1. LiLaSnP2 [Pmmm]: PBE E_f -0.75 eV/atom
2. ordered Sc0.75Ga0.25N [Cmmm]: PBEsol Debye temperature from elastic constants 777.9 K
3. YHfFe4 [F-43m], spins alternating (001) planes: PBEsol total magnetic moment per atom 0.00 μ_B/atom
4. Lu2Si3O9 [P63/mcm]: MACE-MPA-0 (machine-learned potential) lowest q = 0 optical phonon frequency ν_opt (minus sign if imaginary) 55.95 cm-1
5. corundum-type Ga2O3, [11-20] axis strained uniaxially by +1.2%: PBEsol electron band mass 0.22 m0; vs observed: Ga2O3 (alpha (corundum, rhombohedral), R-3c): electron mass 0.297 m_e (film, in the basal plane, infrared ellipsometry)
6. InGaAl4Sb6 [P3m1]: PBEsol crystal density 4.741 g/cm3, average nearest-neighbor distance ⟨d_NN⟩ 2.668 Å, cell parameter a 4.390 Å, unit-cell parameter c 21.47 Å, average nearest-neighbor distance at the 4-coordinate Sb site 2.687 Å
7. InGa2P3 [Imm2], under 1 GPa: PBEsol harmonic mean of the directional hole effective masses 0.191 m0, Hill shear modulus 44.72 GPa, isotropic Young's modulus in the Voigt–Reuss–Hill (VRH) scheme 113.6 GPa, Poisson's ratio (Voigt–Reuss–Hill average) 0.270, aggregate compressional wave velocity V_P 5.634 km/s
8. Pt3Ni3GeSi2 [I-4m2]: PBE N(E) within ~0.2 eV of E_F 0.314 states/eV per atom
9. WNbS3Te [P3m1], +1.6% isotropic strain within the (0001) plane: PBE+D3(BJ) relative change in the (0001) interplanar spacing -1.288 %
10. ordered W0.5Mo0.5 [Amm2], [010] axis strained uniaxially by +0.75%: PBEsol cell parameter a 4.436 Å, b 3.165 Å, unit-cell parameter c 13.30 Å, crystal density 14.93 g/cm3, average nearest-neighbor distance ⟨d_NN⟩ 2.720 Å, minimum distance from W to its nearest neighbors 2.718 Å
11. La2VMoN4 [P-6m2]: PBE volume per atom 12.5 A^3/atom
12. 3C-SiC: PBE (remark: doubtful: it includes the strain energy of another functional's geometry) relative energy vs. the R3m polymorph -643.4 meV atom⁻¹
13. WTe2 [R3m]: optB88-vdW elastic constant C33 36.22 GPa, elastic constant C44 11.02 GPa, Poisson's ratio (Voigt–Reuss–Hill average) 0.237
14. Hf2Pb3C3Sn2 [R3m], at 6 GPa: LDA dilatation ΔV/V -5.466 %
15. W3Ag [P2/m], +1% biaxial strain in the (010) plane: PBE cell parameter a 5.407 Å, b 4.460 Å, unit-cell parameter c 5.662 Å, crystal density 16.47 g/cm3, average nearest-neighbor distance ⟨d_NN⟩ 2.704 Å, minimum distance from W to its nearest neighbors 2.626 Å
16. Ga5P3As2 [R3m]: SevenNet-l3i5 (machine-learned potential) (remark: without LO-TO splitting) highest Γ-point phonon frequency 341 cm-1